{"formula": "stannite-type Cu2CdSnTe4", "case": "P_Te defect, 1 in 16", "xc": "PET-OMat-S+D3(BJ) (machine-learned potential)", "energy of substitution [eV]": 0.4}
{"formula": "1T-titanium disulphide", "sg": "P-3m1", "case": "Sb_Ti defect, 1 in 9", "xc": "r2SCAN+rVV10", "energy of substitution [eV]": 4.3}
{"formula": "WRu2Ni", "sg": "P4/mmm", "case": "N_i⁰ defect, 32-atom cell, from the pure elements", "xc": "r2SCAN meta-GGA", "E_f [eV]": 0.9}
{"formula": "LaZr2Ga2", "sg": "I4/mmm", "xc": "MACE-MPA-0 (machine-learned potential)", "ΔH_f [eV atom⁻¹]": -0.4}
{"formula": "Ni5Ge2", "sg": "Cccm", "case": "v_Ge⁰ defect, 28-atom cell, Ni-rich", "xc": "HSE06 hybrid DFT", "remark": "doubtful: it includes the strain energy of another functional's geometry", "E_f [eV]": 2.2}
{"formula": "In4N2PAs", "sg": "Cm", "xc": "DFT (PBEsol)", "mean density of states in a window of roughly ±0.4 eV centred on E_F [states/eV per atom]": 0.112}
{"formula": "MgHf2Ga9", "sg": "P4/mmm", "case": "v_Hf⁰ defect, 24-atom cell, from the pure elements", "xc": "HSE06 hybrid DFT", "remark": "doubtful: it includes the strain energy of another functional's geometry", "E_f [eV]": 1.2}
{"formula": "Zr6VGa2", "case": "(10-10) slab, about 13 Å thick (on the ordered crystal's own axes), with Sn for the outermost Ga", "xc": "HSE06 hybrid DFT", "mean density of states in a window of roughly ±0.2 eV centred on E_F [states/eV per atom]": 0.776}
{"formula": "ScNbP(001) surface", "sg": "Pnma", "case": "12.3 Å film", "xc": "r2SCAN meta-GGA", "calculated bandgap energy [eV]": 0.0}
{"formula": "Ba2Au4GaGe3", "sg": "P-4m2", "case": "v_Ba⁰ defect, 30-atom cell", "xc": "HSE06 hybrid DFT", "remark": "doubtful: the average over energy may be far from the value at the Fermi level itself, and can even change the other way", "mean density of states in a window of roughly ±0.4 eV centred on E_F [states/eV per atom]": 0.416}
{"formula": "Cd4Hg2S5Te", "sg": "C222", "case": "S_Hg⁰ defect, 24-atom cell, from the pure elements", "xc": "r2SCAN+D4", "remark": "doubtful: it includes the strain energy of another functional's geometry", "E_f [eV]": 2.1}
{"formula": "Au6Ag5Sn", "sg": "C2/m", "xc": "vdW-DF-C09", "mean density of states in a window of roughly ±0.4 eV centred on E_F [states/eV per atom]": 0.280}
{"formula": "Be12Ti", "sg": "C2/m", "case": "v_Be⁰ defect (12-fold site), 26-atom cell", "xc": "r2SCAN meta-GGA", "mean outward NN displacement Δr around the defect [Å]": 0.013, "maximum host-atom displacement Δr_max [Å]": 0.113}
{"formula": "Ta2NbGa2(100) surface", "sg": "P4/mbm", "case": "13.7 Å film", "xc": "HSE06 hybrid DFT", "calculated bandgap energy [eV]": 0.0}
{"formula": "Mg5ZnGa6", "sg": "Immm", "case": "Al_Mg defect (site 1 of 3), 1 in 15", "xc": "SevenNet-l3i5 (machine-learned potential)", "energy of substitution [eV]": 0.3}
{"formula": "InSn2Te4", "sg": "I-42d", "xc": "HSE06 hybrid DFT", "calculated bandgap energy [eV]": 0.0}
{"formula": "MgTaRh2", "sg": "I4/mmm", "xc": "DFT (PBEsol)", "cell volume per atom [Å3/atom]": 15}
{"formula": "MgPdF6(10-10) surface", "sg": "R-3", "case": "4.3 Å film", "xc": "HSE06 hybrid DFT", "calculated bandgap energy [eV]": 1.4}
{"formula": "post-perovskite calcium metastannate", "xc": "MACE-MPA-0 (machine-learned potential)", "cell volume per atom [Å3/atom]": 13, "expt.": "CaSnO3 (Pm-3m): volume = 10.97 Å³/atom (diffraction)"}
{"formula": "hexagonal pentatitanium trisilicide", "case": "Sn_Si defect, 1 in 12", "xc": "MS-B86bl", "remark": "doubtful: it includes the strain energy of another functional's geometry", "energy of substitution [eV]": 1.2}
{"formula": "HfZrCN", "sg": "P3m1", "xc": "DFT (PBEsol)", "mean density of states in a window of roughly ±0.4 eV centred on E_F [states/eV per atom]": 0.254}
{"formula": "CoNi2InSb", "sg": "P-6m2", "xc": "HSE06 hybrid DFT", "remark": "doubtful: it includes the strain energy of another functional's geometry", "ΔH_f [eV atom⁻¹]": 0.0}
{"formula": "YZrGe(001) surface", "sg": "I4/mmm", "case": "7.9 Å film", "xc": "r2SCAN+SOC", "specific surface energy [J m-2]": 0.9}
{"formula": "AgSn2TeSe3", "sg": "R-3m", "case": "neutral N interstitial, 28-atom cell", "xc": "r2SCAN+SOC", "mean density of states in a window of roughly ±0.4 eV centred on E_F [states/eV per atom]": 0.266}